Calculated properties

Ca₂PdPt intermetallic [Fm3̄m] by revTPSS → V/N 20.7 A^3/atom
In₂AlNSb₂ [I4̄m2] by PET-OMAD-S (machine-learned potential) (remark: doubtful: the cell is unstable against strain in DFT) → incompressibility 64 GPa
scandium gallium aluminum nitride (ScGa₂AlN₄) [P4̄m2], ε_biax = -1% in the (110) plane by MACE-MPA-0 (machine-learned potential) → strain-induced change in total energy 1.470 meV atom⁻¹, mean in-plane stress σ_∥ (positive = tensile) -1.991 GPa
CaAuLi intermetallic [Imm2], at 3 GPa by GGA-PBEsol → V/N 20.0 A^3/atom
WCu₄ intermetallic [I4/mmm] by r²SCAN → V/N 12.4 A^3/atom
sodium manganese hydride (Na₃MnH₆) [R3̄], ε_biax = -3.6% in the (112̄0) plane by GGA-PBEsol → largest local spin magnetic moment μ_spin 1.662 μB, strain-induced change in total energy 5.788 meV atom⁻¹, mean in-plane stress σ_∥ (positive = tensile) -2.648 GPa
TaFeAuAl [F-43m] by PET-OMat-S (machine-learned potential) (remark: not the ground state) → lowest zone-centre optic mode frequency (negative when imaginary) 124.3 cm⁻¹
Na₄H₂O₂BrCl [Pm], uniaxial [010] strain of -2% by r²SCAN → strain-induced change in total energy 1.272 meV atom⁻¹, tension-positive uniaxial stress -1.294 GPa
AuAgIn3Sn [Pmm2], at 3 GPa by PET-MAD-S 1.6 (machine-learned potential) → lowest zone-centre optic mode frequency (negative when imaginary) 41.15 cm⁻¹
Fe₂Sb₂O₇ [C2/m] by HSEsol (remark: not the ground state) → magnetic moment per atom 0.73 μ_B/atom
K₂CaGe₂S₄ [C2/m] by r²SCAN → ΔE_f -1.20 eV/atom
HfAuAl [P63/mmc] by r²SCAN+rVV10 → computed E_g 0.00 eV
GeSi₂ [Imma], ε_biax = -3% in the (001) plane by r²SCAN → strain-induced change in total energy 21.67 meV atom⁻¹, mean in-plane stress σ_∥ (positive = tensile) -5.689 GPa
sodium silver platinum fluoride (NaAgPtF₆) [P312] by PET-MAD-S 1.6+D3(BJ) (machine-learned potential) → C44 9.29 GPa, Poisson's ratio from the Hill-averaged bulk and shear moduli 0.362, aggregate compressional wave velocity V_P 2.925 km s⁻¹, polycrystalline shear wave velocity 1.359 km s⁻¹, Θ_D (elastic) 186.1 K
cubic niobium carbide, ε_biax = +1% in the (110) plane by PET-OMAD-S (machine-learned potential) → strain-induced change in total energy 3.034 meV atom⁻¹, mean in-plane stress σ_∥ (positive = tensile) 4.439 GPa
cubic Laves phase NdPt₂ by GGA-PBEsol → magnetic moment per atom 1.10 μ_B/atom; vs experiment: saturation moment per atom 0.703 μB
InPO₄ (indium phosphate) [I4̄] by GGA-PBEsol → incompressibility 18 GPa; vs experiment: InPO4 (Cmcm): bulk modulus 97 GPa (powder, synchrotron XRD in a diamond anvil cell)
PbLaAgSeTe₂ [Cmcm] by GGA-PBEsol → polycrystalline shear wave velocity 1.456 km s⁻¹, Θ_D (elastic) 159.0 K
YNi₂GeP [I4mm] by GGA-PBEsol → incompressibility 147 GPa
NbRuIrCo intermetallic [Pmmm], ε_biax = +1.6% in the (001) plane by rMS-RPBEl → density of states N(E) averaged over approximately E_F ± 0.2 eV 0.762 states/eV per atom, mean Fermi speed 4.199 10⁵ m/s, strain-induced change in total energy 9.990 meV atom⁻¹, mean in-plane stress σ_∥ (positive = tensile) 7.263 GPa
Zn2SnGeN4 [I-4] by PET-MAD-S 1.6 (machine-learned potential) → lowest zone-centre optic mode frequency (negative when imaginary) 161.3 cm⁻¹
yttrium ruthenium gallium boride (YRu₂Ga₂B) [P4/mmm] by SevenNet-l3i5 (machine-learned potential) → C44 29.80 GPa, Poisson's ratio from the Hill-averaged bulk and shear moduli 0.343, aggregate compressional wave velocity V_P 5.140 km s⁻¹, polycrystalline shear wave velocity 2.511 km s⁻¹, Θ_D (elastic) 334.2 K
Mg4CuGa [I422] by GGA-PBEsol → ΔE_f -0.11 eV/atom
Na₂LiTaSSe₃ [Cm] by r²SCAN → mean high-frequency relative permittivity 2.602, mean long-wavelength refractive index 1.613
Ba₄AuZn intermetallic [P4/mmm], using the Ba₄CuZn cell parameters by GGA-PBEsol (remark: without LO-TO splitting) → highest-frequency Γ mode without LO–TO splitting 114 cm⁻¹
α-GeSe [Pnma], +0.5% uniaxial strain along [010] by HSE → computed lowest direct bandgap 1.462 eV; vs experiment: unstrained GeSe (Pnma): smallest direct gap 1.15 eV (single crystal, room-temperature absorption)
CoCuIn₃ intermetallic [P3m1] by GGA-PBEsol → room-temperature resistivity 10.6 uOhm cm
potassium thallium indium oxide (K₂TlInO₄) [P2/m] by DD-RSH-CAM+SOC → computed E_g 3.70 eV
Li2TlAsCl6 [R-3] by RS-DDH → computed lowest direct bandgap 4.699 eV
VFe₂Ni intermetallic [R3̄m], using the MnFe₂Ni cell parameters by r²SCAN (remark: doubtful) → lowest zone-centre optic mode frequency (negative when imaginary) -73.81 cm⁻¹
Pb3Sn2S3Se2 [R3m] by LDA → ΔE_f -0.56 eV/atom
titanium rhodium silicide (TiRhSi) [P6₃/mmc] by PET-OMAD-S (machine-learned potential) → G_Hill 37.41 GPa, isotropic Young's modulus in the Voigt–Reuss–Hill (VRH) scheme 105.2 GPa, C11 314.9 GPa, C12 174.4 GPa, C13 128.2 GPa, C33 232.5 GPa